At the r2SCAN meta-GGA level, the (100) face of D022 vanadium trialuminide (I4/mmm, #139) (5.6 Å thick) (remark: doubtful: it includes the strain energy of another functional's geometry) shows a surface energy of 2.0 J/m².
According to DFT (PBE), a freestanding sheet of MoCoS₂Se₂ (Cm, #8) (2 ML) has a DOS within ~0.2 eV of EF of 0.755 states/eV per atom.
According to PET-OMAD-S (machine-learned potential), body-centered tetragonal indium (remark: doubtful) has a G_Hill of 5.58 GPa, an E_Hill of 16.02 GPa, a C11 of 55.00 GPa, a C12 of 28.62 GPa, a C13 of 41.47 GPa and a C33 of 45.65 GPa. As measured, it has a shear modulus of 3.68 GPa (A6), a Young's modulus of 11 GPa (face-centered tetragonal, 298 K), a C11 of 45.35 GPa (bct, single crystal, 300 K), a C12 of 39.7 GPa (bct, single crystal, 300 K), a C13 of 41.51 GPa (bct, single crystal, 300 K) and a C33 of 44.4 GPa (single crystal, 293 K).
At the PBE0 level, Ti on the Ta site in TaAlN₂O (Cc, #9) (substituted fraction x = 1/6) shows a computed largest energy gap near the Fermi level of 2.665 eV, a computed highest occupied to lowest unoccupied eigenvalue gap of 2.235 eV, a total spin moment per cell of 1 μ_B and a max. atomic spin moment ms of 0.589 μ_B.
According to HSE06@PBE, the (11-20) surface of Al3P2As (P3m1) (7.8 Å film) has a computed smallest direct gap of 2.159 eV.
According to DFT (PBE), the (11-20) surface of CdZnSSe (P3m1) (8.2 Å film) has a VBM depth below vacuum of 5.9 eV.
At the DFT-LDA level, the (112̄0) face of TiTa₃C₃ (titanium tantalum carbide) (R3m, #160) (4.6 Å thick) shows a DOS within ~0.2 eV of EF of 0.698 states/eV per atom.
At the PBEsol+D3 level, Pb₃CGe₂ (F222, #22) shows a DOS within ~0.4 eV of EF of 0.270 states/eV per atom.
At the DFT (PBE) level, N on the Ge site in GeSi₃ (R3̄m, #166) (substituted fraction x = 1/8) shows a length of lattice vector a of 3.869 Å, a c-axis lattice parameter of 37.58 Å, an average distance from the dopant site to its 4 nearest neighbors of 2.059 Å and a volume change per atom of -3.979 %.
At the DFT (PBEsol) level, a neutral O-site vacancy (site 1 of 4) in BaSrTi₂O₆ (BST50) (P4mm, #99) (cell size N_atoms = 30) shows an average nearest-neighbor outward relaxation at the defect site of 0.142 Å and a greatest distance moved by any host atom of 0.172 Å.
At the DFT (PBE) level, SnMg₂SiN₄ (I4̄, #82) shows a computed smallest direct gap of 2.325 eV.
At the r2SCAN meta-GGA level, P substituting for S in wurtzite ZnS (P63mc) (1 in 18) shows a length of lattice vector a of 3.798 Å, a c-axis lattice parameter of 6.273 Å, an average distance from the dopant site to its 4 nearest neighbors of 2.310 Å and a volume change per atom of 0.149 %.
At the r2SCAN+rVV10 level, Al5InGa2P6As2 (P1) shows a hole eff. mass (directional harmonic avg.) of 0.341 m_0.
According to DFT (PBE), WRh₃ intermetallic (P6₃/mmc, #194) has a formation energy per atom of -0.3 eV/atom.
According to MACE-MPA-0 (machine-learned potential), ZrTi₂NbN₄ (zirconium titanium niobium nitride) (R3m, #160) has a bulk elastic modulus of 268 GPa.
At the DFT-LDA level, the (110) face of TaNbC₂ (tantalum niobium carbide) (P4/mmm, #123) (8.9 Å thick) shows a mean nearest-neighbor separation of 2.119 Å, a geometric slab thickness excluding atomic radii of 6.719 Å and a minimum nearest-neighbour distance of 2.034 Å.
At the DFT (PBE) level, the (112̄0) face of GaBP₂ (R3m, #160) (7.0 Å thick) shows an electron affinity of 4.5 eV.
According to r2SCAN+D3(BJ), Sb on the Si site (site 4 of 5) in TiSiC₂ (Cm, #8) (20% Sb doping) (remark: doubtful: the moment doesn't fit the electron count, so bands are partly filled on this k-mesh) has a total spin moment per cell of 0.837 μ_B and a max. atomic spin moment ms of 0.188 μ_B.
According to r2SCAN meta-GGA, cubic perovskite CsCdBr3 (Pm-3m) has an aggregate compressional wave velocity VP of 3.209 km s⁻¹, an isotropic aggregate VS of 1.740 km s⁻¹ and a θD from elastic constants of 178.3 K.
At the DFT (PBEsol) level, Li4NH (I41/a) shows a cell volume per atom of 9 Å³/atom. As measured, it has a volume of 9.79 Å³/atom (293 K, diffraction).
According to MACE-MPA-0 (machine-learned potential), NiCu6 (C2/m) has a bulk elastic modulus of 138 GPa.
At the DFT (PBE) level, K6Cl5Br (P2/m) shows a computed smallest direct gap of 4.720 eV.
According to DFT (PBEsol), a neutral F-site vacancy in perovskite potassium magnesium fluoride (Pm3̄m, #221) (cell size N_atoms = 40) has a total spin moment per cell of 1 μ_B and a max. atomic spin moment ms of 0.039 μ_B.
According to PW91, RbKCu₂O₄ (rubidium potassium copper oxide) (Amm2, #38) (remark: doubtful) has a hole eff. mass (directional harmonic avg.) of 2.455 m_0.